HSE06 hybrid DFT run on cadmium germanium phosphide chalcopyrite finished: calculated band gap = 1.67 eV [measured: band gap 1.8 eV (chalcopyrite, 298 K)]
r2SCAN meta-GGA run on orthorhombic MgZr₃ (No. 25) finished: calculated band gap = 0.00 eV
DD-r²SCANH run on hexagonal MgZnSSe (No. 186), P = 1 GPa finished: calculated band gap = 3.75 eV
HSE06 hybrid DFT run on rhombohedral CaCu₄P₂ (No. 166), -0.5% (0001) biaxial strain finished: calculated band gap = 0.00 eV
DFT-LDA run on monoclinic Au₂Ga₂Se₃S (No. 6) finished: calculated band gap = 1.26 eV
HSE06 hybrid DFT run on tetragonal Ni₄GeSi (No. 99) finished: calculated band gap = 0.00 eV
LAK run on tetragonal CaCuTeF (No. 129), -1.5% (001) biaxial strain finished: calculated band gap = 2.10 eV
HSE06 hybrid DFT run on zinc-blende SiGe (F-43m), +1.5% shear strain between [001] and [110] finished: calculated band gap = 1.06 eV [measured: Si0.5Ge0.5 (alloy, amorphous): optical gap 1.45 eV (film, hydrogenated a-Si,Ge:H, about 50 at.% Ge, glow discharge, Tauc plot)]
DFT-LDA run on hexagonal GeCu₃ (No. 194) finished: calculated band gap = 0.00 eV
HSE06 hybrid DFT run on rhombohedral RbLaIn₂Cl₆ (No. 146) finished: calculated band gap = 4.50 eV
HSE06 hybrid DFT run on tetragonal Pt₂RhCu₅ (No. 139) finished: calculated band gap = 0.00 eV
LAK run on trigonal Pb₅Si₂C (No. 156) finished: calculated band gap = 0.00 eV
HSE06 hybrid DFT run on monoclinic CaYLiS₃ (No. 12) finished: calculated band gap = 2.46 eV
DFT (PBEsol) run on monoclinic CsRbNa₂TiTe₄ (No. 3) finished: calculated band gap = 1.21 eV
HSE06 hybrid DFT run on MoOBr2I2 (C2/m), +0.75% biaxial strain in the (001) plane finished: calculated band gap = 0.00 eV
PBEsol+DMFT run on PtPdCoNi3 (R3m) finished: calculated band gap = 0.00 eV
HSE06 hybrid DFT run on vacancy-ordered double perovskite rubidium hexachlorostannate (No. 225), uniaxial strain ε = -1% along [001] finished: calculated band gap = 3.87 eV [measured: unstrained Rb2SnCl6 (Fm-3m): optical gap 4.42 eV (powder, diffuse reflectance)]
evGW0@r²SCAN run on Cs2Ca2Br5Cl (Amm2) finished: calculated band gap = 7.39 eV
HSE06 hybrid DFT run on pyrophanite (TiMnO₃) (remark: not the ground state) finished: calculated band gap = 3.51 eV
HISS run on tetragonal Pb₃ZnS₄ (No. 123) finished: calculated band gap = 0.91 eV
HSE06 hybrid DFT run on rhombohedral InB₃N₃P (No. 160) finished: calculated band gap = 1.14 eV
LC-ωPBE run on orthorhombic gallium niobate (No. 63) finished: calculated band gap = 10.82 eV
DD-r²SCANH run on tetragonal KBiTi₂O₆ (No. 99) finished: calculated band gap = 4.37 eV [measured: K0.5Bi0.5TiO3 (alloy, P4mm): optical gap 3.01 eV (ceramic, direct-gap Tauc plot, UV-visible Tauc plot)]
PBEsol+SOC run on MnNi5 (Cmmm), +3.38% shear strain between [100] and [010] finished: calculated band gap = 0.00 eV